DFT results

r²SCAN gives HfTi2TaN4 (P-6m2, no. 187) a mean atomic volume of 10.4 Å³/atom. the Bethe-Salpeter equation (on r²SCAN's bands) gives Rb16Th8Se25 (P1, no. 1) a BSE-calculated electron–hole binding energy of the lowest-lying spin-singlet exciton of 0.979 eV, a splitting between the lowest singlet and the first non-dark singlet of 0.000 meV and a singlet–triplet exchange splitting of the lowest exciton of 382.4 meV. r²SCAN predicts that TlGe2Te3 (Imm2, no. 44) has a mean atomic volume of 29.9 Å³/atom. r²SCAN predicts that a (311)-oriented surface of BiNi2O4 (Fd-3m, no. 227) has a surface energy σ of 0.60 J/m². r²SCAN gives Ag6TeO12 (R-3) a net magnetization of 0.00 μB per atom. HSE06 gives zinc-blende GaP (F-43m) a formation energy from the elements of -0.52 eV/atom. In the lab, it shows a formation enthalpy of -103 kJ/mol (from red phosphorus, at 298 K, by solution calorimetry in liquid tin). r²SCANh predicts that Li2Ta2OSF8 (P4/n, no. 85) has a total (electronic + ionic) dielectric constant of 6.1. r²SCAN+rVV10 gives the (01-12) surface of Al6Sb4Te3 (R3) (remark: may be polar) a surface energy σ of 0.75 J/m². r²SCAN predicts that Mn3Fe (Pmmm, no. 47) has a calculated energy band gap of 0.00 eV. r²SCAN+rVV10 gives a (110)-oriented surface of AgSn2Sb3 (Cc, no. 9) a surface energy σ of 0.56 J/m². r²SCAN predicts that DySc2Ru2Ir (P4/mmm, no. 123) has a room-temperature resistivity of 5.5 micro-ohm cm. PBEsol predicts that Li2DyRhPt2 (P-3m1) has an incompressibility of 116 GPa. r²SCAN predicts that Na3VMn6Ga2As8 (P-3m1) has a net magnetization of 0.00 μB per atom. strained cells' levels (r²SCAN, without spin-orbit coupling) predicts that BiThNSe2 (P4/nmm, no. 129) (temperature: 600, bands: hse06, carriers: electrons, doping: 19) has an electron DP constant of 4.3 eV. r²SCAN+rVV10 predicts that Ba2AuP (Cmcm) has a mean atomic volume of 35.1 Å³/atom. r²SCAN gives WRu7 (P-6m2, no. 187) a formation energy from the elements of -0.04 eV/atom.